Computed values

orthorhombic Ta₂ZnO₆ by r2SCAN meta-GGA → volume 11.3 Å³/atom [expt.: volume 11.32 Å³/atom (diffraction)]